r2SCAN run on YCu2As2O4Te2 (C2/m) finished: volume = 18 Å³/atom
r2SCAN+rVV10 run on Tl2InPaTe4 (P2/m) finished: volume = 34 Å³/atom
r2SCAN+U run on PaZrMoO6 (P-31c) finished: volume = 13 Å³/atom
r2SCAN+rVV10 run on Bi2IrSe4Cl (No. 12) finished: volume = 24 Å³/atom
r2SCAN run on SrAl2As2 (No. 194) finished: volume = 25 Å³/atom
r2SCAN+rVV10 run on Ba8Cu3In4N5 (No. 71) finished: volume = 25 Å³/atom
r2SCAN run on TiTa4S8 (No. 194) finished: volume = 18 Å³/atom
r2SCAN run on Sr2Ir2Si2B (No. 12) finished: volume = 20 Å³/atom
r2SCAN run on Ni4Zn8In (No. 139) finished: volume = 14 Å³/atom
r2SCAN run on BaPdPuO6 (No. 163) finished: volume = 16 Å³/atom
r2SCAN+rVV10 run on C14H4Br10 (No. 2) finished: volume = 17 Å³/atom; vs observed: volume = 17.65 Å³/atom (273 K, diffraction)
r2SCAN run on Y3Mg2Ni2 (No. 65) finished: volume = 23 Å³/atom
r2SCAN run on Ni4Ir2Pt3 (No. 12) finished: volume = 13 Å³/atom
r2SCAN run on Ti6Zn5In (No. 71) finished: volume = 16 Å³/atom
r2SCAN run on TaMn2FeC (No. 123) finished: volume = 11 Å³/atom
r2SCAN+rVV10 run on Ba2CaSb2 (No. 72) finished: volume = 42 Å³/atom
r2SCAN run on K2CrMoN4 (No. 1) finished: volume = 17 Å³/atom
r2SCAN run on Ti11Ni4 (P42/mnm) finished: volume = 15 Å³/atom
r2SCAN+rVV10 run on K2MnSe2S (No. 2) finished: volume = 28 Å³/atom
r2SCAN run on RuSbTe (No. 4) finished: volume = 22 Å³/atom
r2SCAN run on CeY2Pb7 (No. 65) finished: volume = 29 Å³/atom
r2SCAN run on Ba6NiAgAu2 (No. 146) finished: volume = 43 Å³/atom
r2SCAN run on Ca8Cr3N8 (No. 12) finished: volume = 16 Å³/atom
r2SCAN run on Ba4Au (No. 221) finished: volume = 57 Å³/atom
r2SCAN+U+rVV10 run on RbFe2Cl8 (C2/m) finished: volume = 29 Å³/atom
r2SCAN+U run on RbNaPuCl6 (No. 163) finished: volume = 34 Å³/atom
r2SCAN run on Sc5Pd6Cu (No. 71) finished: volume = 17 Å³/atom
r2SCAN run on BaRhP (No. 64) finished: volume = 25 Å³/atom
r2SCAN+rVV10 run on CdMnSe2 (No. 156) finished: volume = 27 Å³/atom
r2SCAN+U run on CdNiGe2O6 (No. 15) finished: volume = 12 Å³/atom
r2SCAN+rVV10 run on ordered GeBr1.5Cl0.5 (No. 12) finished: volume = 29 Å³/atom
r2SCAN run on Ta4Nb5Au (P4/mmm) finished: volume = 18 Å³/atom